Simulation summary

When TiNb2C2 (Immm) is calculated with GGA-PBEsol (remark: without LO-TO splitting), the highest Γ-point phonon frequency is 655 cm-1.

When L21 AlNi<sub>2</sub>Ta is calculated with GGA-PBEsol, the stiffness matrix element C44 is 93.82 GPa, the Hill-averaged Poisson ratio is 0.368, the speed of sound (longitudinal, polycrystalline) is 5.285 km/s, the polycrystalline transverse sound velocity is 2.418 km/s and the θ<sub>D</sub> from elastic constants is 345.4 K. In experiments on it, the Debye temperature is 299 K (calorimetric, low-temperature specific heat).